Li6HgSi3Te2S8 (C2, no. 5)
functional: the study of doping limits (r2SCAN, against HSE06's band edges)
E_pin(p-type) − E_VBM: 0.99 eV
n-type doping limit (E_CBM − E_F): 2.06 eV
doping limit (lesser of n-type and p-type): 0.99 eV

BeCN2 (Cmc21, no. 36)
functional: r2SCAN meta-GGA
ΔH_f: -0.60 eV atom⁻¹

TlCu16B15S32 (P-4, no. 81)
functional: r2SCANh
volume: 14.5 Å^3/atom

MgCd2MnTe4 (I-4), (102) surface
functional: r2SCAN meta-GGA
surface energy γ: 0.33 J/m²

YAl2BO6 (P21/c, no. 14)
functional: an estimate of Ce³⁺'s light (PBEsol ΔSCF and a learned potential's force constants)
estimated Stokes shift for trivalent cerium: 0.74 eV
predicted full width at half maximum of each of the two Ce³⁺ emission sub-bands at 300 K: 341 meV

LiSr2Mg2AlN4 (P1, no. 1)
functional: HSE06 hybrid DFT
calculated band gap E_g: 2.92 eV

BaSr16Zn7W8O48 (P-1, no. 2)
functional: r2SCAN meta-GGA
volume: 12.9 Å^3/atom

Mn2FeCr5N8 (P4/mmm, no. 123)
functional: HSE06 hybrid DFT
calculated band gap E_g: 0.00 eV